Calculated properties

1. alpha-cristobalite aluminum orthophosphate: DFT-LDA calculated smallest direct gap 5.477 eV
2. Hg5SeTe4 (I-4), (100) surface, 20.3 Å film: HSE06 hybrid DFT calculated smallest direct gap 0.927 eV
3. Cu2HfS3 (C2/m), (110) surface, 7.2 Å film: HSE06 hybrid DFT calculated smallest direct gap 2.096 eV
4. Pb3O4 (lead tetroxide) (Pbam), (1 0 0) slab, 6.8 Å thick: HSE06 hybrid DFT calculated smallest direct gap 2.975 eV
5. arsenopyrite-type FeAsSe, (0 1 0) slab, 11.6 Å thick: HSE06 hybrid DFT calculated smallest direct gap 1.168 eV [experiment: bulk FeAsSe (P21/c): band gap 0.6 eV (Arrhenius slope of resistivity)]
6. Na2LiCoH6 (Fm-3m), (1 1 0) slab, 4.9 Å thick: HSE06 hybrid DFT calculated smallest direct gap 4.281 eV
7. Mg2HgZnS4 (I-42m), (1 0 0) slab, 11.3 Å thick: HISS+SOC calculated smallest direct gap 3.355 eV
8. Li2Ba2SbBi (P-6m2), (11-20) slab, 9.8 Å thick: DFT-LDA calculated smallest direct gap 0.596 eV